compound, symmetry, system, functional, remark, result, measured
hexagonal molybdenum mononitride, "P-6m2, hexagonal", on the lattice of TaN, DFT (PBE), -, density of states within about 0.2 eV of the Fermi level 0.613 states/eV per atom; mean Fermi velocity 5.633 10⁵ m/s, -
rock-salt vanadium nitride, -, -, revPBE, doubtful: the cell's symmetry or starting geometry may have kept it from a lower structure, volume 9 Å³/atom, volume = 8.79 Å³/atom (diffraction)
hexagonal TaSiC2, "P6_3mc, hexagonal", -, r2SCAN meta-GGA, -, volume 12 Å³/atom, -
tetragonal ordered Ba0.5Sr0.5TiO3, "P4/mmm, tetragonal", -, r2SCAN meta-GGA, -, energy of formation -3.5 eV/atom, -
trigonal lanthanum scandate, "P3m1, trigonal", -, DFT (PBE), -, lowest optical phonon at the zone centre (negative if imaginary) 124.0 cm⁻¹, -
vacancy-ordered double perovskite Cs2PtCl6, Fm-3m, -, DFT-LDA, -, calculated band gap 1.7 eV, optical gap = 2.16 eV (powder)
ordered Ge0.5Sn0.5Te2, -, atomically thin sheet, HSE06+D3(BJ), -, calculated band gap 0.0 eV, -
tetragonal SrAl2ZrO6, "P4/mmm, tetragonal", -, r2SCAN meta-GGA, -, hole mass (harmonic mean over directions) 0.820 m_e, -
hexagonal Co2AuNiAs2, "P-62m, hexagonal", -, DFT (PBEsol), "doubtful: the average over energy may be far from the value at the Fermi level itself, and can even change the other way", density of states within about 0.4 eV of the Fermi level 0.893 states/eV per atom, -
rhombohedral ScY2Al2N5, "R3m, rhombohedral", on the lattice of ScIn2Al2N5, DFT (PBEsol), -, calculated smallest direct gap 2.441 eV, -
rhombohedral ordered In0.5Al0.5P0.5As0.5, "R3m, rhombohedral", -1.5% biaxial strain in the (0001) plane, DFT-LDA, -, volume 23 Å³/atom, -
hexagonal ordered TaAs0.5P0.5, "P-6m2, hexagonal", +3% uniaxial strain along [11-20], DFT (PBEsol), -, lowest optical phonon at the zone centre (negative if imaginary) 152.0 cm⁻¹, -
YB6, Pm-3m, -, r2SCAN meta-GGA, -, density of states within about 0.2 eV of the Fermi level 0.116 states/eV per atom, -
InScO3, P63/mmc, -, DFT (PBE), -, lowest optical phonon at the zone centre (negative if imaginary) 68.80 cm⁻¹; mean electronic relative permittivity 4.676; long-wavelength refractive index (mean over directions) 2.163, -
tetragonal TiCrC2, "P4/mmm, tetragonal", -, DFT (PBEsol), doubtful, density of states within about 0.2 eV of the Fermi level 0.633 states/eV per atom; mean Fermi velocity 3.592 10⁵ m/s; shear modulus (Hill average) 194.4 GPa; Young's modulus (Hill average) 480.3 GPa; elastic constant C11 535.0 GPa; elastic constant C12 230.4 GPa, -
monoclinic Mn7Co5O16, "C2, monoclinic", -, PBE+U, -, volume 11 Å³/atom, -
InBNSb, Cm, at 1 GPa, PBE+D3(BJ), -, calculated band gap 0.0 eV, -
WSeTe, -, atomically thin sheet, r²SCAN+rVV10, -, electron affinity 3.7 eV, -
monoclinic ordered AgCl0.8Br0.2, "C2/m, monoclinic", -3% biaxial strain in the (001) plane, vdW-DF-cx, -, calculated smallest direct gap 1.158 eV, -
tetragonal Y6AlC2Pb, "P4/mmm, tetragonal", -, WC, -, volume 23 Å³/atom, -
tetragonal ThRu2Sn2, "I4/mmm, tetragonal", on the lattice of ThRu2Ge2, AM05, -, density of states within about 0.2 eV of the Fermi level 0.451 states/eV per atom, -
germanium telluride, -, atomically thin sheet, MACE-MPA-0 (machine-learned potential), doubtful: it relaxed to a cell whose proportions differ from the given one's by over 8%, mean in-plane Young's modulus of the sheet 23.30 N/m, -
WAsBr, -, "atomically thin sheet, +0.5% biaxial strain in its plane", BLYP, -, lowest optical phonon at the zone centre (negative if imaginary) 121.8 cm⁻¹, -
tetragonal yttrium tantalate, "P-4m2, tetragonal", -, DFT (PBE), -, hole mass (harmonic mean over directions) 1.389 m_e, -
Ta4NbCr3C4, Pm, +3.6% shear strain between [001] and [010], r2SCAN meta-GGA, -, density of states within about 0.4 eV of the Fermi level 0.535 states/eV per atom; energy relative to the unstrained cell 8.270 meV/atom; shear stress 5.953 GPa, -
monoclinic ordered W0.5Mo0.5SSe, "Cm, monoclinic", -, PBE+D3(BJ), -, static permittivity 13, -
CuAu-ordered GaAlN2, P-4m2, -, GW (G0W0 from PBE), -, calculated band gap 4.3 eV, -
monoclinic magnesium titanate, "C2/m, monoclinic", +3% biaxial strain in the (001) plane, rSCAN, -, hole mass (harmonic mean over directions) 2.953 m_e, -
trigonal MgCo7O8, "P3m1, trigonal", +0.75% uniaxial strain along [0001], PBEsol+U, not the ground state, net moment 1.3 μB/atom, -
orthorhombic W2Re, "Fmmm, orthorhombic", -, rVV10, -, density of states within about 0.2 eV of the Fermi level 0.729 states/eV per atom; mean Fermi velocity 6.749 10⁵ m/s, -
orthorhombic Pb2MgFeO4, "Pmmm, orthorhombic", -, MACE-MPA-0 (machine-learned potential), -, lowest optical phonon at the zone centre (negative if imaginary) -133.5 cm⁻¹, -
orthorhombic zinc germanium nitride, "Pna2_1, orthorhombic", -, GLLB-SC, -, hole mass (harmonic mean over directions) 0.460 m_e, -